[r²SCAN] Co₂NbSc (No. 123): net magnetic moment μ = 0.5 μ_B/atom
[r2SCAN+U+rVV10] MnGa2I2Br6 (C2/m): net magnetic moment μ = 0.0 μ_B/atom
[r2SCAN+U] Ca2TaWO6 (P21/m): net magnetic moment μ = 0.0 μ_B/atom
[r²SCAN] ZrTiAl2 (P4/mmm): net magnetic moment μ = 0.0 μ_B/atom
[r2SCAN+rVV10] ZrTl₃Br₆ (No. 14): net magnetic moment μ = 0.1 μ_B/atom
[r²SCAN] CoLa₂P (No. 38): net magnetic moment μ = 0.1 μ_B/atom
[r2SCAN+U] PuIn₂CsBr₆ (No. 1): net magnetic moment μ = 0.5 μ_B/atom
[r²SCAN] Rh₅CoTa₆ (No. 71): net magnetic moment μ = 0.0 μ_B/atom
[r²SCAN] RhFe₄Zr₅ (No. 123): net magnetic moment μ = 0.3 μ_B/atom
[r²SCAN] VScAs (No. 62): net magnetic moment μ = 0.0 μ_B/atom
[r²SCAN] MnRuRhGe (F-43m): net magnetic moment μ = 0.0 μ_B/atom
[r²SCAN] MnFe₂Si (No. 123): net magnetic moment μ = 1.8 μ_B/atom; vs experimental value: MnFe2Si (Fm-3m): saturation moment per atom 0.65 μB (magnetization)
[r²SCAN] V₉S₈ (No. 1): net magnetic moment μ = 0.0 μ_B/atom
[r²SCAN] MnNi9Ga2 (P4/mmm): net magnetic moment μ = 0.6 μ_B/atom
[r2SCAN+U] NiCu₂AgCl₆ (No. 148): net magnetic moment μ = 0.1 μ_B/atom
[r2SCAN+rVV10] NpKCl₆ (No. 148): net magnetic moment μ = 0.0 μ_B/atom
[r2SCAN+rVV10] PdZnKCl₆ (No. 5): net magnetic moment μ = 0.0 μ_B/atom
[r2SCAN+rVV10] BiTlRbBr₆ (No. 149): net magnetic moment μ = 0.0 μ_B/atom
[r²SCAN] InCoTi₂ (No. 123): net magnetic moment μ = 0.0 μ_B/atom
[r²SCAN] InCr₄GeC₂ (No. 187): net magnetic moment μ = 0.0 μ_B/atom
[r2SCAN+U+rVV10] SnMnPb₂Br₈ (No. 10): net magnetic moment μ = 0.0 μ_B/atom
[r2SCAN+rVV10] MnFr₂Te₂S₆ (No. 165): net magnetic moment μ = 0.0 μ_B/atom
[r2SCAN+U] VAlLa₂O₆ (No. 14): net magnetic moment μ = 0.0 μ_B/atom
[r2SCAN+rVV10] CeCsSeF₂ (No. 63): net magnetic moment μ = 0.2 μ_B/atom